compound, symmetry, method, volume [Å³ per atom], measured
LiTlCdO3, Imm2, DFT-r2SCAN, 12.4, -
FeSbO4, Cmmm, DFT-r2SCAN, 11.1, -
Th2SeS2, C2/m, DFT-r2SCAN, 28.7, -
LaBN2, P-6, DFT-r2SCAN, 15.4, LaBN2 (P-1): volume = 12.64 Å³/atom (diffraction)
NaICl4, C2/m, DFT-r2SCAN, 29.3, -
Li3Be2I7, C2, r²SCAN+rVV10, 32.1, -
Cs7GaP8O24, P1, r²SCAN+rVV10, 17.8, -
LiGaTiO4, Imma, DFT-r2SCAN, 9.9, -
TiNb4MoSn2, P-4m2, DFT-r2SCAN, 18.1, -
K2PdAs2, Cmcm, r²SCAN+rVV10, 27.4, -
Li4BaZn4, P-3m1, DFT-PBEsol, 19.7, -
Ga2Sb2Te5, P3m1, r²SCAN+rVV10, 31.9, -
barberiite (NH4BF4), -, DFT-r2SCAN, 8.8, "volume = 9.42 Å³/atom (140 K, diffraction)"
K2NaBAs2, Immm, r²SCAN+rVV10, 29.1, -
LaYAs4, Cc, r²SCAN+rVV10, 23.6, -
LiYZnAl, F-43m, DFT-r2SCAN, 18.4, -
Mg3GaH, Pm-3m, DFT-r2SCAN, 16.0, -
Ba4NiAu, Pmc21, DFT-PBEsol, 40.5, -
Ac2GeI2, R-3m, r²SCAN+D4, 41.2, -
Cu2MgSnS4, I-4, DFT-r2SCAN, 20.5, -
CsSnCl3, Cmcm, r²SCAN+rVV10, 31.8, CsSnCl3 (Pm-3m): volume = 33.35 Å³/atom (diffraction)
AgCd, Pm-3m, DFT-r2SCAN, 18.7, volume = 18.46 Å³/atom (diffraction)
matlockite-type BaBrF, -, DFT-r2SCAN, 25.5, volume = 25.20 Å³/atom (diffraction)
LaCuP2, I4/mmm, r²SCAN+rVV10, 18.7, -
TlAsTe2, R-3m, r²SCAN+rVV10, 30.2, -
ZrCl, P-3m1, r²SCAN+rVV10, 22.1, ZrCl (R-3m): volume = 22.37 Å³/atom (diffraction)
Sr3PbSe, Pm-3m, r²SCAN+rVV10, 38.9, -
CsYTe2, P3m1, r²SCAN+rVV10, 38.9, -
Bi4Re2O13, Pc, r²SCAN+rVV10, 16.3, -
K2NiH5, P4/mmm, r²SCAN+rVV10, 14.0, -
Ba2Nb2O5, P4/mmm, DFT-r2SCAN, 15.3, -
LaTcPO, P4/nmm, DFT-r2SCAN, 17.8, -